Task: estimate the PBEsol+DMFT result for As substituting for P in ZnFePO5 (P-1) (1 in 4).
Answer: maximum dynamically screened moment of a d shell in the paramagnetic state 4.691 μ_B and maximum short-time (τ = 0) d-shell moment 4.719 μ_B

Q: What does DFT-PBEsol give for Ag2HgSnS2Te2 (Fmm2)?
A: The volume is 28.2 Å^3/atom.

Q: What does r2SCAN+rVV10 give for the neutral tellurium self-interstitial (Te_i) in Nb3WSeTe7 (Cm) (36-atom cell, from the pure elements)?
A: The formation enthalpy is 2.09 eV.

Task: estimate the DFT-PBEsol result for V3SbRh12 (Im-3m).
Answer: volume 13.8 Å^3/atom

Task: estimate the DFT (LDA) result for a sheet of MoSSe (R3m) (2 layers).
Answer: theoretical minimum direct energy gap 1.638 eV

Q: What does DFT (r2SCAN) give for a neutral gallium-on-yttrium antisite (GaY) (14-fold site) in Y4Ag2InGa (R-3m) (32-atom cell)?
A: The average nearest-neighbor outward relaxation at the defect site is -0.054 angstrom and the largest displacement magnitude among host-lattice atoms is 0.390 angstrom.

Q: What does DFT (LDA) give for a bismuth atom occupying a silicon lattice site (BiSi) in CaSiN2 (I-42d) (1 in 16) (remark: doubtful: it includes the strain energy of another functional's geometry)?
A: The substitution energy is 7.76 eV.

Task: estimate the DFT (r2SCAN) result for the (101) Y5PdIn4 surface (P4/mmm) (6.9 Å film).
Answer: ⟨d_NN⟩ 3.062 angstrom, z_max − z_min of the slab's atomic positions 6.157 angstrom and separation of the closest pair of atoms 2.723 angstrom

Task: estimate the DFT-PBEsol result for CsRbMgCdSb2 (Pmm2).
Answer: volume 34.1 Å^3/atom

When Hg0.8Cd0.2Te (alloy, F-43m) is measured, the band gap is 0.16 eV (298 K, optical absorption).
Q: What does hybrid DFT (HSE06) give for CdHg4Te5 (Cm)?
A: The theoretical largest energy gap near the Fermi level is 0.214 eV and the theoretical energy gap between occupied and unoccupied states is 0.214 eV.

Q: What does DFT-PBEsol give for Pd8Zn2P (P4/mmm)?
A: The DOS near E_F (about ±0.4 eV) is 0.684 states/eV per atom.

Task: estimate the MACE-MPA-0 (machine-learned potential) result for ZnPbSe2 (P4/mmm).
Answer: B_0 54 GPa

Task: estimate the r2SCAN+rVV10 result for the (010) WMo2Ge6 surface (Fmmm) (8.2 Å film) (remark: doubtful: it includes the strain energy of another functional's geometry).
Answer: γ_surf 1.81 J/m^2

Task: estimate the DFT-PBEsol result for a manganese atom occupying a nickel lattice site (MnNi) (6-fold site) in ScNi5 (P6/mmm) (3.33% Mn).
Answer: DOS near E_F (about ±0.4 eV) 1.139 states/eV per atom, spin polarization P close to the Fermi level -16.76 %, total spin magnetic moment of the cell 9.98 μ_B and highest spin magnetic moment among all atomic sites 3.020 μ_B

Q: What does r2SCAN+rVV10 give for the (110) PbZrF6 surface (Cmme) (15.6 Å film)?
A: The γ_surf is 0.54 J/m^2.

Q: What does DFT-PBEsol give for a zirconium atom occupying a titanium lattice site (ZrTi) in Ti6Al2N (Fm-3m) (1 in 24)?
A: The a is 8.133 angstrom, the mean distance between the dopant and the closest atom is 2.229 angstrom and the relative change in volume per atom is 1.090 %.

Task: estimate the hybrid DFT (HSE06) result for the (11-20) Ta3C2 surface (R-3m) (10.9 Å film).
Answer: work function φ 3.50 eV

Q: What does DFT (LDA) give for neutral interstitial nitrogen (N_i) in Nb3WAl2C2 (P3m1) (32-atom cell)?
A: The DOS near E_F (about ±0.4 eV) is 0.388 states/eV per atom.

Q: What does hybrid DFT (HSE06) give for the (100) Ba8La surface (I4/mmm) (12.6 Å film) (remark: doubtful: it includes the strain energy of another functional's geometry)?
A: The γ_surf is 0.37 J/m^2.

Q: What does TM give for ScTi2Ir9 (P4/mmm)?
A: The DOS near E_F (about ±0.4 eV) is 0.839 states/eV per atom.

Task: estimate the rVV10 result for a nanosheet of Sn2O3 (C2/m) (2 layers).
Answer: cleaving energy 0.50 J/m^2

Q: What does r2SCAN+rVV10 give for a neutral scandium vacancy defect (VSc) in YScO3 (R-3) (40-atom cell)?
A: The total spin magnetic moment of the cell is 3 μ_B and the highest spin magnetic moment among all atomic sites is 0.579 μ_B.

Task: estimate the DFT (r2SCAN) result for an aluminum atom occupying a gallium lattice site (AlGa) (site 3 of 4) in Ga8PAs7 (P2) (1 in 16).
Answer: a 7.976 angstrom, unit cell dimension b 5.640 angstrom, unit-cell parameter c 8.917 angstrom, mean dopant-site bond length (CN = 4) 2.436 angstrom and relative change in volume per atom 0.058 %

Q: What does MACE-MPA-0 (machine-learned potential) give for La2Ni2Ga (C2/c)?
A: The volume is 20.7 Å^3/atom.

Task: estimate the HSEsol result for HfZrMo (I4mm).
Answer: theoretical band gap E_g 0.00 eV

Q: What does DFT (r2SCAN) give for the (100) SrLa2Sn2 surface (P4/mbm) (9.0 Å film)?
A: The γ_surf is 0.93 J/m^2.

Q: What does r2SCAN+SOC give for a neutral C vacancy (next to 6 Hf) in HfZrCS (P-3m1) (32-atom cell)?
A: The DOS near E_F (about ±0.4 eV) is 0.313 states/eV per atom.

Q: What does DFT (r2SCAN) give for Hf4Ir4Co4Zn3In (P-43m)?
A: The net magnetization is 0.12 μB per atom.

In the lab, ZnTe (P63mc) shows a band gap of 2.3 eV (nanostructure, micro-photoluminescence of single nanowires at room temperature).
Q: What does hybrid DFT (HSE06) give for wurtzite ZnTe?
A: The theoretical band gap E_g is 2.17 eV.

Task: estimate the DFT (LDA) result for the (001) YNiIn2 surface (Cmcm) (14.5 Å film) (remark: doubtful: it includes the strain energy of another functional's geometry).
Answer: γ_surf 1.58 J/m^2

Task: estimate the hybrid DFT (HSE06) result for the (11-20) Cu3Al4 surface (R3m) (4.1 Å film) (remark: doubtful: it includes the strain energy of another functional's geometry).
Answer: γ_surf 1.14 J/m^2

Task: estimate the hybrid DFT (HSE06) result for a tungsten atom occupying a tantalum lattice site (WTa) in D022 TaAl3 (1 in 9).
Answer: DOS near E_F (about ±0.4 eV) 0.131 states/eV per atom